| Formula | Symmetry | System | Method | Remark | Work function [eV] | experiment |
|---|---|---|---|---|---|---|
| TaN | P-62m | (10-10) surface, 7.4 Å film | DFT-LDA | - | 4.55 | TaN (phase not stated): work function 4.3 eV (film, approximate, gate metal) |
| L10-ordered MnGa | - | (110) surface plane, 7.7 Å thick layer | DFT (PBEsol) | - | 4.46 | - |
| O4 Pt1 Rh1 | Cmmm | (010) surface plane, 12.8 Å thick layer | DFT (PBEsol) | - | 6.62 | - |
| ordered Hf₀.₂₅Zr₀.₇₅ | P6̄m2 | (112̄0) surface plane, 7.9 Å thick layer | DFT (PBEsol) | - | 3.19 | - |
| Al6 Cu2 Ru1 | P3̄m1 | (101̄0) surface plane, 10.6 Å thick layer | r2SCAN meta-GGA | - | 4.45 | - |
| frohbergite (FeTe₂) | - | (001) surface plane, 5.8 Å thick layer | r2SCAN meta-GGA | doubtful | 4.87 | - |
| As1 O1 Ta1 | P2₁/c | (010) surface plane, 8.4 Å thick layer | DFT (PBEsol) | - | 4.39 | - |
| Ta1 W1 | P2/m | (010) surface plane, 6.8 Å thick layer | rev-vdW-DF2 | - | 4.97 | - |
| Mo3 Se8 Ta1 | - | neutral Se vacancy (VSe) (site 4 of 4) in a sheet, 36 atoms/cell | r2SCAN meta-GGA | doubtful | 5.56 | - |
| Fe2AsCl | - | sheet | WC | doubtful | 5.35 | - |
| Pt3 Zn1 | - | (111) film, thickness ≈ 9 Å, Ga substituted for the outermost Zn | revPBE | - | 4.93 | - |
| Ru | - | (0001) surface plane, 6.4 Å thick layer | DFT-LDA | - | 5.35 | work function 5.52 eV (single crystal, (0001) face, photoemission) |
| Co1 Mo1 Ti1 | Ima2 | (010) surface plane, 5.8 Å thick layer | r2SCAN meta-GGA | - | 3.55 | - |
| Pb3 S2 Se1 | P3̄m1 | (112̄0) surface plane, 6.3 Å thick layer | DFT (PBE) | - | 4.22 | - |
| P2 Si1 Zn1 | R3m | (112̄0) surface plane, 5.7 Å thick layer | DFT (PBE) | - | 5.39 | - |
| O2 V1 | - | (100) film, thickness ≈ 9 Å, Se substituted for the outermost O | DFT (PBE) | - | 5.21 | - |
| Pd1 Pt1 Si2 | Pmn2₁ | (100) surface plane, 7.1 Å thick layer | DFT (PBEsol) | - | 4.82 | - |
| 6R-TaS2 | R3m | sheet, 3 layers | r2SCAN meta-GGA | - | 5.16 | TaS2 (P63/mmc): work function 5.6 eV |
| epsilon-Cu₃Sn | Pmmn | (100) surface plane, 6.4 Å thick layer | DFT (PBEsol) | - | 4.70 | - |
| NiGa2S4 | - | neutral Ni vacancy in a sheet, 28-atom cell | LDA+U | - | 5.52 | - |
| CuP2 | P21/c | (001) surface, 10.5 Å film | DFT (PBE) | - | 5.22 | - |
| PtGe2 | Pnnm | (010) surface, 9.3 Å film | DFT (PBEsol) | - | 4.72 | - |
| 2H-VTe₂ | - | sheet, number of layers: 2 | DFT-LDA | - | 5.30 | VTe2 (P-3m1): work function 4.7 eV (film, 1 layer, (001) face, 300 K, synchrotron photoemission) |
| WTiC2 | R-3m | (11-20) surface, 9.1 Å film | r2SCAN meta-GGA | - | 4.17 | - |
| C1 N2 Ti3 | Immm | (001) surface plane, 13.6 Å thick layer | DFT (PBE) | - | 2.94 | - |
| Ag1 Sn2 | Fm3̄m | (111) surface plane, 11.8 Å thick layer | optB86b-vdW | - | 4.29 | - |
| ordered In₀.₇₅Ga₀.₂₅Te | P1̄ | (010) surface plane, 7.0 Å thick layer | rev-vdW-DF2 | - | 4.49 | - |
| ordered RhGe₀.₅Si₀.₅ | Pmn2₁ | (100) surface plane, 9.6 Å thick layer | DFT (PBE) | - | 4.62 | - |
| TiH2 | - | (111) film, about 10 Å thick, with Br for the outermost H | MS2 | - | 3.37 | - |
| Ag1 Al2 Co1 | - | (110) film, approximately 8 Å thick, indexed in the ordered unit cell, with Ru on the outermost Al sites | DFT (PBEsol) | - | 4.95 | - |
| BiSbSeTe2 | - | Sn substituting for Sb in a sheet, 1 in 4 | DFT (PBEsol) | doubtful | 4.87 | - |
| Ti1 W1 | P2₁/m | (001) surface plane, 20.5 Å thick layer | DFT-LDA | - | 3.65 | - |